* BiGa7(BF4)8 [I-42m]: DFT (r2SCAN) calculated Eg 1.82 eV
* Cd1 Ru2 Tm3 [P4/mmm]: DFT (r2SCAN) (remark: 4f levels left out) calculated Eg 0.00 eV
* GeV2O6 [P-1]: hybrid DFT (HSE06) calculated Eg 1.96 eV
* YZnGe [P63/mmc]: revTPSS calculated Eg 0.00 eV
* Ge2TeSe [R-3m]: hybrid DFT (HSE06) calculated Eg 0.53 eV
* Ag2 Mg1 Si1 Te4 [I-42m]: hybrid DFT (HSE06) calculated Eg 1.43 eV
* Ag2 Ge1 Hg1 Te4 [I-42m]: hybrid DFT (HSE06) calculated Eg 0.23 eV
* Co2 Mg3 O7 [P2/c]: hybrid DFT (HSE06) calculated Eg 1.56 eV
* B3 BeTe: hybrid DFT (HSE06) calculated Eg 2.70 eV [measured: band gap = 2.8 eV (indirect)]
* As2 Ba1 Ge1 O8 [C2/m]: hybrid DFT (HSE06) calculated Eg 5.09 eV
* CaMg2Sb2 [P-3m1]: hybrid DFT (HSE06) calculated Eg 1.35 eV
* Ca1 O4 Y2 [Pnma]: hybrid DFT (HSE06) calculated Eg 5.38 eV
* Ge1 Hf3 O8 [I-42m]: an optimally tuned hybrid with spin-orbit coupling calculated Eg 7.07 eV
* Cd7 Ga8 Mg1 P8 S8 [P1]: r2SCANh calculated Eg 2.35 eV
* CeTe2S [Cmcm]: r2SCAN+rVV10 calculated Eg 0.00 eV
* Ca3AsP2 [P-62m]: r2SCAN+rVV10 calculated Eg 0.50 eV
* Bi1 O22 Os1 Sr4 V6 [P1]: DFT (r2SCAN) calculated Eg 0.39 eV
* Al1 Ge1 Se3 [R-3]: hybrid DFT (HSE06) calculated Eg 2.13 eV
* Cu24 Ni1 S32 Sn4 W3 [I-42m]: hybrid DFT (HSE06) calculated Eg 0.00 eV
* CO2 [P42/mnm]: DD-r2SCANH calculated Eg 11.77 eV
* Ga24ZrSi7C8N24 [Cm]: r2SCANh calculated Eg 3.54 eV
* chalcopyrite ZnGeAs₂: hybrid DFT (HSE06) calculated Eg 1.03 eV [measured: band gap = 1.15 eV]
* LiInO2 [I41/amd]: G0W0 with spin-orbit coupling calculated Eg 3.92 eV [measured: band gap = 4.0 eV (tetragonal, powder, UV-vis diffuse reflectance)]
* Cs2 S3 Sn1 [C2/m]: hybrid DFT (HSE06) calculated Eg 3.51 eV
* Na1 Se2 Y1 [R-3m]: DFT (r2SCAN) calculated Eg 2.29 eV
* Gd1 In5 Ru1 [P4/mmm]: r2SCAN+rVV10 calculated Eg 0.00 eV
* Sb1 Y1 Zr1 [I4/mmm]: r2SCAN+rVV10 calculated Eg 0.00 eV
* Ag8 Bi1 Cd16 Ga7 S32 [Cm]: r2SCANh calculated Eg 1.88 eV
* Au2 Se4 Sn1 Sr1 [I222]: HSE06+D3 calculated Eg 1.20 eV
* Ba1 F5 Sb1 [Pbcm]: hybrid DFT (HSE06) calculated Eg 6.12 eV
* Hg4 Mg1 Se5 [I-4]: hybrid DFT (HSE06) calculated Eg 0.58 eV
* Cd31CoO16Te16 [C2]: hybrid DFT (HSE06) calculated Eg 0.44 eV